Computed values

At the PBEsol level, ScPdCuNi3 [R3m, #160] shows a V/N of 12.6 A^3/atom.
At the HISS level, cerium oxytelluride [P-3m1, #164] shows a V/N of 21.7 A^3/atom. When Ce2O2Te (I4/mmm) is measured, the volume is 21.38 Å³/atom (diffraction).
According to PBEsol, Pt2Mo-type VNi2 [Immm, #71] (+1.6% biaxial strain in the (010) plane) has a V/N of 11.1 A^3/atom. In experiments on unstrained VNi2 (Immm), the volume is 11.57 Å³/atom (diffraction).
At the TM level, TaZr2CN2 [Imm2] shows a V/N of 11.7 A^3/atom.
According to r²SCAN, GaInSSe [R3m, #160] (remark: doubtful: the cell may not be fully relaxed) has a V/N of 22.2 A^3/atom.
According to PET-OMAD-S (machine-learned potential), KNaTeCl6 [P312, #149] has a V/N of 31.1 A^3/atom.
At the LDA level, TiWN2 [Pmm2, #25] shows a V/N of 9.5 A^3/atom.
According to PET-OMat-S (machine-learned potential), NbW2Au3 [P4/mmm] has a V/N of 17.0 A^3/atom.
At the PBEsol level, SrSnO3 [R-3c] shows a V/N of 13.2 A^3/atom. Experiment gives SrSnO3 (Pnma) a volume of 13.07 Å³/atom (diffraction).
According to PET-OMat-S (machine-learned potential), MgInGaTe4 [I-4] has a V/N of 34.9 A^3/atom.
According to PBEsol, MgZn4STe4 [I-4, #82] has a V/N of 26.8 A^3/atom.
According to LDA, LiCaAs [P-6m2, #187] has a V/N of 20.2 A^3/atom.
According to r²SCAN, infinite-layer SrCuO2 [P4/mmm, #123] has a V/N of 13.2 A^3/atom.
At the PET-OMat-S (machine-learned potential) level, AgCu3Ga2 [P3m1, #156] shows a V/N of 14.5 A^3/atom.
According to HSE06+D3(BJ), silicon monotelluride [Cmc2_1, #36] (-1% biaxial strain in the (010) plane) has a V/N of 26.2 A^3/atom.
At the HSE06 level, ScMnNiPt [F-43m, #216] shows a V/N of 15.8 A^3/atom.
According to r²SCAN, InAl3N2As2 [P3m1, #156] (-1% biaxial strain in the (11-20) plane) has a V/N of 17.3 A^3/atom.
At the r²SCAN level, LaLuPS [R3m] shows a V/N of 23.3 A^3/atom.
At the r²SCAN level, ordered Cd0.5Hg0.5S [R3m, #160] shows a V/N of 25.7 A^3/atom.
According to PBEsol, InGa3PAs3 [R3m, #160] (+2% uniaxial strain along [1-100]) has a V/N of 23.6 A^3/atom.
At the PBEsol level, Ga2Al3P4As [Imm2, #44] (-1.2% biaxial strain in the (010) plane) shows a V/N of 20.4 A^3/atom.
At the PET-MAD-S 1.6+D3(BJ) (machine-learned potential) level, CsRbSbF5 [Amm2, #38] shows a V/N of 19.6 A^3/atom.
At the r²SCAN level, Pd2AgZn [Fm-3m] (at 16 GPa) shows a V/N of 13.8 A^3/atom.
According to LDA, Zr4InB2S [P-6m2, #187] has a V/N of 17.3 A^3/atom.